Computed values

[LDA] NiFe (100) surface (C2/m, no. 12), 4.1 Å film: DOS within ~0.2 eV of E_F = 1.181 states/eV per atom, spin polarisation near the Fermi level = -71.98 %, max. atomic spin moment m_s = 2.961 Bohr magnetons
[rev-vdW-DF2] beta-gallium(III) oxide (001) surface (C2/m, no. 12), 16.8 Å film: EA = 5.78 eV; vs expt.: Ga2O3 (C2/m): electron affinity = 4 eV
[PET-OMat-S (machine-learned potential)] MnNiS2 (R-3m, no. 166) (remark: without LO-TO splitting): highest optical phonon frequency at Γ = 274 cm^-1
[GGA-PBE] PbSi5C6 (P3m1, no. 156): lattice parameter a = 3.194 Å, unit-cell edge length c = 15.88 Å
[LDA] 3C-silicon carbide, neutral C vacancy defect, 54-atom cell, C-rich: ΔE_f = 4.32 eV
[GGA-PBE] delafossite CuRhO2 (10-10) surface (R-3m, no. 166), 3.6 Å film: mean nearest-neighbor separation = 1.841 Å, slab thickness d between the centres of the outermost atoms = 2.978 Å, min. internuclear distance = 1.800 Å
[HSE] wurtzite magnesium oxide (10-10) surface, 8.6 Å film: VBM depth below vacuum = 6.57 eV; vs expt.: MgO (Fm-3m): ionisation energy = 9.1 eV (UPS)
[PBE0@PBE] argutite (germania), (100)-oriented surface, 4.4 Å film: calculated bandgap energy = 5.20 eV; vs expt.: bulk GeO2 (rutile, P42/mnm): band gap = 4.68 eV (10 K, optical absorption)
[r²SCAN] HfTa2C3, (001) slab, about 10 Å thick ({110} on the underlying cubic axes), with W for the outermost Ta: vacuum work function = 4.71 eV
[PET-OMAD-S (machine-learned potential)] Ir3Ru (Imm2): mixing enthalpy (reference states: Ru and Ir, both in space group P63/mmc) = -40.09 meV/atom
[GGA-PBEsol] GeSi7 (Amm2), In substituting for Ge, 1 in 4 (remark: doubtful): substitution energy = 1.24 eV
[GGA-PBE] Mg2Ag3In3 (P-6m2), neutral Ag interstitial, 24-atom cell (remark: doubtful): DOS within ~0.4 eV of E_F = 0.352 states/eV per atom
[GGA-PBE] ScFeGe (P31m, no. 157), substitutional Cr impurity at the Fe site, 1 in 9: DOS within ~0.4 eV of E_F = 0.859 states/eV per atom, spin polarisation near the Fermi level = -37.80 %, net magnetic moment of the simulation cell (spin only) = 17.25 Bohr magnetons, max. atomic spin moment m_s = 2.355 Bohr magnetons
[PW91] HfSnS4 (C2/m), sheet, 1 layer: VBM depth below vacuum = 6.59 eV
[SCAN] rock-salt tin monoselenide (110) surface (Fm-3m, no. 225), 8.4 Å film: VBM depth below vacuum = 4.65 eV; vs expt.: SnSe (orthorhombic (GeS-type, Pnma)): ionisation energy = 4.92 eV ((100) face, XPS secondary cut-off)
[MACE-MPA-0 (machine-learned potential)] YSc2In2N5 (R3m, no. 160), neutral N vacancy defect (site 5 of 5), 30-atom cell, from the pure elements: ΔE_f = 2.05 eV